Calculations on Eu2NiRhI (P-6m2) with r²SCAN+rVV10 (remark: the magnetic order is undecided) yield a maximum local moment m_max of 6.80 μ_B, a saturation magnetisation μ_0M_s of 1.25 T, an absolute DOS spin polarization at EF of 93 % and an energy by which FM order is favored over the best competing order of 3 meV per magnetic atom.

Calculations on TbCo2Ge2 (I4/mmm) with r2SCAN (remark: 4f moments left out) yield a maximum local moment m_max of 0.94 μ_B, a saturation magnetisation μ_0M_s of 0.00 T, an absolute DOS spin polarization at EF of 0.0 % and an energy by which FM order is favored over the best competing order of -34 meV per magnetic atom.

Calculations on GdNiAs (P-6m2) with r2SCAN yield a maximum local moment m_max of 7.12 μ_B, a saturation magnetisation μ_0M_s of 1.51 T, an absolute DOS spin polarization at EF of 26 % and an energy by which FM order is favored over the best competing order of 33 meV per magnetic atom.

Calculations on CeOs4P3 (P4/mmm) with r2SCAN (remark: the magnetic order is undecided) yield a maximum local moment m_max of 0.33 μ_B, a saturation magnetisation μ_0M_s of 0.00 T, an absolute DOS spin polarization at EF of 0.0 % and an energy by which FM order is favored over the best competing order of -1 meV per magnetic atom.

Calculations on NpBi2 (P21/m) with r2SCAN yield a maximum local moment m_max of 3.97 μ_B, a saturation magnetisation μ_0M_s of 0.00 T, an absolute DOS spin polarization at EF of 0.0 % and an energy by which FM order is favored over the best competing order of -5 meV per magnetic atom.

Calculations on GdIBrCl (P-1) with r²SCAN+rVV10 yield a maximum local moment m_max of 6.95 μ_B, a saturation magnetisation μ_0M_s of 0.00 T and an energy by which FM order is favored over the best competing order of -2 meV per magnetic atom.

Calculations on MnFeCo4Ge2 (Amm2) with r2SCAN yield a maximum local moment m_max of 3.32 μ_B, a saturation magnetisation μ_0M_s of 1.38 T, an absolute DOS spin polarization at EF of 99 % and an energy by which FM order is favored over the best competing order of 134 meV per magnetic atom.

Calculations on EuSi2F (R-3m) with r2SCAN (remark: the magnetic order is undecided) yield a maximum local moment m_max of 6.68 μ_B, a saturation magnetisation μ_0M_s of 1.04 T, an absolute DOS spin polarization at EF of 63 % and an energy by which FM order is favored over the best competing order of 2 meV per magnetic atom.

Calculations on SrFe2As2 (I4/mmm) with r2SCAN yield a maximum local moment m_max of 2.86 μ_B, a saturation magnetisation μ_0M_s of 0.00 T, an absolute DOS spin polarization at EF of 0.0 % and an energy by which FM order is favored over the best competing order of -226 meV per magnetic atom. Measurements on SrFe2As2 (I4/mmm) find an ordered moment of 0.94 μB (for Fe).

With r2SCAN, we obtain for AcBeGe (I41md) a maximum local moment m_max of 0.13 μ_B, a saturation magnetisation μ_0M_s of 0.11 T, an absolute DOS spin polarization at EF of 47 % and an energy by which FM order is favored over the best competing order of 53 meV per magnetic atom.

With r2SCAN, we obtain for Fe6SiP2 (P-62m) a maximum local moment m_max of 2.58 μ_B, a saturation magnetisation μ_0M_s of 1.40 T, an absolute DOS spin polarization at EF of 16 % and an energy by which FM order is favored over the best competing order of 12 meV per magnetic atom.

With PBE, we obtain for LaNi2 (P6/mmm) a maximum local moment m_max of 0.12 μ_B, a saturation magnetisation μ_0M_s of 0.04 T, an absolute DOS spin polarization at EF of 18 % and an energy by which FM order is favored over the best competing order of 0.0 meV per magnetic atom.

Calculations on ScCoNi (R3m) with r2SCAN (remark: the magnetic order is undecided) yield a maximum local moment m_max of 1.66 μ_B, a saturation magnetisation μ_0M_s of 0.34 T, an absolute DOS spin polarization at EF of 30 % and an energy by which FM order is favored over the best competing order of 2 meV per magnetic atom.

With r²SCAN+U, we obtain for TlMnSbO6 (P312) a maximum local moment m_max of 2.60 μ_B, a saturation magnetisation μ_0M_s of 0.00 T and an energy by which FM order is favored over the best competing order of -1 meV per magnetic atom.

Calculations on Zr2Pt2GaSb (Pmc21) with r2SCAN (remark: the magnetic order is undecided) yield a maximum local moment m_max of 0.14 μ_B, a saturation magnetisation μ_0M_s of 0.05 T, an absolute DOS spin polarization at EF of 27 % and an energy by which FM order is favored over the best competing order of 1 meV per magnetic atom.

With r2SCAN, we obtain for ZrTi2Ge (P4/mmm) (remark: the magnetic order is undecided) a maximum local moment m_max of 0.77 μ_B, a saturation magnetisation μ_0M_s of 0.00 T and an absolute DOS spin polarization at EF of 11 %.

Calculations on ScHfV2Si2 (I4mm) with r2SCAN yield a maximum local moment m_max of 0.91 μ_B, a saturation magnetisation μ_0M_s of 0.00 T, an absolute DOS spin polarization at EF of 0.0 % and an energy by which FM order is favored over the best competing order of -17 meV per magnetic atom.

Calculations on Mn2Ni3Sb2 (P-4m2) with r2SCAN yield a maximum local moment m_max of 3.88 μ_B, a saturation magnetisation μ_0M_s of 0.93 T, an absolute DOS spin polarization at EF of 15 % and an energy by which FM order is favored over the best competing order of 69 meV per magnetic atom.

With r2SCAN, we obtain for ScFe6B6 (Cmmm) a maximum local moment m_max of 2.83 μ_B, a saturation magnetisation μ_0M_s of 1.43 T, an absolute DOS spin polarization at EF of 23 % and an energy by which FM order is favored over the best competing order of 8 meV per magnetic atom.

With r2SCAN, we obtain for FeSb2 (Pnnm) a maximum local moment m_max of 2.03 μ_B, a saturation magnetisation μ_0M_s of 0.00 T and an absolute DOS spin polarization at EF of 0.0 %.

Calculations on Gd2Cu2In (P4/mbm) with r2SCAN yield a maximum local moment m_max of 7.17 μ_B, a saturation magnetisation μ_0M_s of 1.65 T, an absolute DOS spin polarization at EF of 4 % and an energy by which FM order is favored over the best competing order of 18 meV per magnetic atom. In experiments on Gd2Cu2In (P4/mbm), the ordered moment is 7 μB (for Gd, 2 K, saturation magnetisation per Gd).

Calculations on UGaSi (Imma) with r2SCAN yield a maximum local moment m_max of 2.44 μ_B, a saturation magnetisation μ_0M_s of 0.00 T, an absolute DOS spin polarization at EF of 0.0 % and an energy by which FM order is favored over the best competing order of -18.2 meV per magnetic atom.

With r2SCAN, we obtain for GdY2Zn3 (P4/mmm) a maximum local moment m_max of 7.30 μ_B, a saturation magnetisation μ_0M_s of 0.68 T, an absolute DOS spin polarization at EF of 1 % and an energy by which FM order is favored over the best competing order of 11 meV per magnetic atom.

With r2SCAN, we obtain for CeNiSn (Pnma) (remark: the magnetic order is undecided) a maximum local moment m_max of 0.87 μ_B, a saturation magnetisation μ_0M_s of 0.00 T, an absolute DOS spin polarization at EF of 0.0 % and an energy by which FM order is favored over the best competing order of -1 meV per magnetic atom.